With RPBE, we obtain for PdPtGeSi (010) (P21/m) (slab thickness = 7.2 Å) a work function Φ of 4.52 eV.

Calculations on the (001) surface of C49 HfSi2 (Cmcm) (5.5 Å film) with PBEsol yield a surface formation energy of 1.86 J/m².

With HSE06@PBE, we obtain for a sheet of GaInSSe (P3m1) (2-layer stack) (remark: doubtful) an ionization potential (IP) of 5.95 eV.

With PBE, we obtain for Al2Sc2YN5 (Immm) a volumetric mass density of 4.488 g cm⁻³, a mean NN distance of 2.147 Å, a lattice parameter a of 3.130 Å, a unit-cell parameter b of 4.560 Å, a length of lattice vector c of 15.70 Å and an average distance from Sc to its 6 nearest neighbors of 2.243 Å.

Calculations on a (100) film of Y2AlSnGe2 (about 10 Å thick (on the ordered crystal's own axes)) with LDA yield a DOS near EF (about ±0.2 eV) of 0.516 states/eV per atom.

With HSE06, we obtain for wurtzite ZnTe (11-20) (P63mc) (slab thickness = 8.7 Å) an ionization potential (IP) of 5.91 eV. In the lab, ZnTe (phase not stated) shows an ionisation energy of 5.76 eV (photothreshold).

With r2SCAN, we obtain for a neutral Zn monovacancy in SnZnO3 (R32) (40 atoms per supercell) a mean radial displacement of the defect's first coordination shell (positive outward) of 0.138 Å and a maximum change in position of a host atom of 0.232 Å.

Calculations on Zn2CdTe3 (11-20) (P3m1) (slab thickness = 6.5 Å) with PBE+D3 yield a CBM depth below vacuum of 3.62 eV.

Calculations on GaIn2As3 (P3m1) with PBEsol yield an atomic volume of 26.4 Å^3/atom.

With r2SCAN, we obtain for Si3CGe2 (I-4m2) a DOS near EF (about ±0.4 eV) of 0.074 states/eV per atom.

Calculations on AlIn3N4 (C2/m) with PBEsol yield a lattice parameter a of 10.10 Å, a unit-cell parameter b of 4.541 Å, a length of lattice vector c of 9.012 Å, a volumetric mass density of 7.695 g cm⁻³, a mean NN distance of 2.157 Å and a β (conventional cell) of 116.8 °.

Calculations on a S dopant on a Se site (next to 2 Hg and 2 Zn) in HgZn2MgSe4 (Pmm2) (substituted fraction x = 1/16) with PET-OMat-S (machine-learned potential) yield a ΔE_sub of -0.03 eV.

Calculations on a neutral O monovacancy (next to 3 Zr) in Zr3SiO8 (Cmmm) (supercell size: 24 atoms, reference: pure elements) with r2SCAN yield an E_f of 6.73 eV.

With LDA, we obtain for SnPb2SSe2 (11-20) (P3m1) (slab thickness = 8.6 Å) an ionization potential (IP) of 4.85 eV.

With PBEsol, we obtain for a Zn dopant on an Al site in BAlP2 (P-4m2) (substituted fraction x = 1/8) a ΔE_sub of 0.73 eV.

With SCAN, we obtain for the (11-20) surface of GaAl2Sb3 (P3m1) (4.3 Å film) a theoretical direct band gap of 1.572 eV.

Calculations on a sheet of HfZrSe2Te2 (Pm) (2 layers) with PBEsol yield a DOS near EF (about ±0.2 eV) of 0.212 states/eV per atom.

Calculations on Pb substituting for In (next to 1 S and 3 Se) in a sheet of In2SSe2 (12.5% Pb) with r2SCAN (remark: doubtful) yield a work function Φ of 6.05 eV.

Calculations on Ge (110) (18.3 Å slab, dangling bonds saturated with H) with SCAN yield an ionization potential (IP) of 4.45 eV.

Calculations on Ti2HfN3 (001) (Immm) (slab thickness = 18.5 Å) with RPBE yield a work function Φ of 2.85 eV.

Calculations on cubic GaN (110) (slab thickness = 9.5 Å) with LDA yield an ionization potential (IP) of 5.96 eV. Experimentally, GaN (P63mc) has an ionisation energy of 7.5 eV (p-type; sum of electron affinity and band gap).

With PBE, we obtain for SnSi3 (R3m) an atomic volume of 24.0 Å^3/atom.

Calculations on TiHfN2 (11-20) (P-6m2) (slab thickness = 7.5 Å) with LDA yield a DOS near EF (about ±0.2 eV) of 0.610 states/eV per atom.

With LDA, we obtain for a neutral Sc monovacancy in rock-salt ScAs (Fm-3m) (in the arsenic-rich limit, using a cell of 32 atoms) (remark: doubtful: it includes the strain energy of another functional's geometry) an E_f of 2.71 eV.

Calculations on Ni7Co2FeMn2 (Pm) with MACE-MPA-0 (machine-learned potential) yield a formation enthalpy of -0.07 eV atom⁻¹.

With r2SCAN, we obtain for Cu2Pt (010) (P21/m) (slab thickness = 4.1 Å) a theoretical band gap of 0.00 eV.

With PET-OMAD-S (machine-learned potential), we obtain for a neutral W vacancy in hP12-WB2 (P63/mmc) (48-atom cell, B-rich) an E_f of 1.10 eV.

With PBE, we obtain for Hg2STe (11-20) (R3m) (slab thickness = 8.8 Å) an ionization potential (IP) of 5.13 eV.

Calculations on rhombohedral GeSe (11-20) (slab thickness = 9.8 Å) with SevenNet-0 (machine-learned potential) yield a surface formation energy of 0.23 J/m².

Calculations on CdSb-type ZnSb with PET-OMat-S+D3(BJ) (machine-learned potential) yield an atomic volume of 24.0 Å^3/atom. Measurements on ZnSb (Pbca) find a volume of 24.41 Å³/atom (diffraction).

Calculations on Al2LuY3O9 (P31m) with MACE-MPA-0 (machine-learned potential) (remark: doubtful: the cell and its end members may not have kept one structure) yield an E_mix (ref. YLuO3 and YAlO3, both P3m1) of -56.67 meV atom⁻¹.

Calculations on ZnCdS2 (11-20) (P3m1) (slab thickness = 5.9 Å) with HSE06@PBE yield a theoretical band gap of 3.26 eV.